Simulation summary

| crystal | symmetry | system | theory | remark | result | experiment |
|---|---|---|---|---|---|---|
| Ge5Si3 | P1 | - | GFN1-xTB (tight binding) | - | calculated largest eigenvalue gap in the neighborhood of the Fermi level 0.283 eV; calculated electronic gap between occupied and empty levels 0.283 eV | - |
| GaCrO$_{3}$ | R3c, rhombohedral | germanium on the gallium site, with 25% germanium | DFT-HSE06 | - | calculated largest eigenvalue gap in the neighborhood of the Fermi level 3.866 eV; calculated electronic gap between occupied and empty levels 0.000 eV; total spin magnetic moment of the cell 12.92 μB; max. atomic spin moment m$_{s}$ 3.242 μB | - |
| Sn$_{4}$Ge$_{2}$SeTe$_{5}$ | P3m1, trigonal | - | DFT-PBE | - | calculated largest eigenvalue gap in the neighborhood of the Fermi level 0.423 eV; calculated electronic gap between occupied and empty levels 0.423 eV | - |
| Al$_{3}$InN$_{4}$ | P3m1, trigonal | neutral vacancy on the aluminum sublattice (site 1 of 3), cell size N$_{atoms}$ = 32 | DFT-HSE06 | doubtful | calculated largest eigenvalue gap in the neighborhood of the Fermi level 0.817 eV; total spin magnetic moment of the cell 2.999 μB | - |
| MoWS$_{2}$Se$_{2}$ | P3m1, trigonal | - | DFT-HSE06 | - | calculated largest eigenvalue gap in the neighborhood of the Fermi level 1.264 eV; calculated electronic gap between occupied and empty levels 1.264 eV | MoWS2Se2 (alloy, P63/mmc): optical gap 1.74 eV (nanostructure, UV-Vis absorbance) |
| LiF | Fm-3m | neutral F vacancy, 54-atom cell | HSE06@PBE | - | calculated largest eigenvalue gap in the neighborhood of the Fermi level 7.059 eV; calculated electronic gap between occupied and empty levels 2.391 eV; total spin magnetic moment of the cell 1 μB; max. atomic spin moment m$_{s}$ 0.027 μB | undoped LiF (Fm-3m): band gap 14.4 eV |
| delafossite CuLaO$_{2}$ | R$\bar{3}$m, rhombohedral | (0001) biaxial strain ε$_{∥}$ = -1.5%, ordered-cell indexing | DFT-HSE06 | - | calculated largest eigenvalue gap in the neighborhood of the Fermi level 3.975 eV; calculated electronic gap between occupied and empty levels 3.975 eV | - |
| stishovite (SiO$_{2}$) | - | neutral hydrogen at an interstitial site, cell size N$_{atoms}$ = 24 | DFT-r2SCAN | - | calculated largest eigenvalue gap in the neighborhood of the Fermi level 6.506 eV; calculated electronic gap between occupied and empty levels 0.000 eV | undoped SiO2 (P42/mnm): optical gap 8.75 eV (single crystal, 290 K, optical absorption threshold) |
| Al$_{4}$GeSiS$_{10}$ | Pmn2$_{1}$, orthorhombic | neutral vacancy on the sulfur sublattice (site 4 of 8), cell size N$_{atoms}$ = 32 | DFT-HSE06 | - | calculated largest eigenvalue gap in the neighborhood of the Fermi level 2.941 eV; calculated electronic gap between occupied and empty levels 2.941 eV | - |
| PtNa$_{2}$C$_{2}$ | P$\bar{3}$m1, trigonal | neutral vacancy on the platinum sublattice, cell size N$_{atoms}$ = 30 | HSE06@PBE | - | calculated largest eigenvalue gap in the neighborhood of the Fermi level 1.314 eV; calculated electronic gap between occupied and empty levels 1.314 eV | - |
| 6H-ZnS | - | - | PBE0@PBE | - | calculated largest eigenvalue gap in the neighborhood of the Fermi level 3.945 eV; calculated electronic gap between occupied and empty levels 3.945 eV | band gap 3.84 eV (6H) |
| AlInSc$_{2}$N$_{4}$ | R$\bar{3}$m, rhombohedral | neutral scandium-on-indium antisite defect, cell size N$_{atoms}$ = 32 | DFT-HSE06 | - | calculated largest eigenvalue gap in the neighborhood of the Fermi level 2.333 eV; calculated electronic gap between occupied and empty levels 2.333 eV | - |
| Mg$_{4}$Se$_{3}$Te | Cm, monoclinic | neutral selenium-on-magnesium antisite defect (site 2 of 4), cell size N$_{atoms}$ = 32 | HSE06@PBE | - | calculated largest eigenvalue gap in the neighborhood of the Fermi level 1.981 eV; calculated electronic gap between occupied and empty levels 1.981 eV | - |
| PbAg$_{4}$SrO$_{4}$ | C2, monoclinic | chlorine on the oxygen site (3-fold site), sublattice concentration 1/12 | PBEsol+D3(BJ) | - | calculated largest eigenvalue gap in the neighborhood of the Fermi level 1.440 eV; calculated electronic gap between occupied and empty levels 0.000 eV | - |
| ε-FeSi | P2$_{1}$3, cubic | - | PBE0 | - | calculated largest eigenvalue gap in the neighborhood of the Fermi level 2.275 eV; calculated electronic gap between occupied and empty levels 2.275 eV | band gap 0.06 eV (cubic, approximate, below 100 K; gap closes at higher temperature) |
| BN | - | sheet | MS2 | - | calculated largest eigenvalue gap in the neighborhood of the Fermi level 4.913 eV; calculated electronic gap between occupied and empty levels 4.913 eV | - |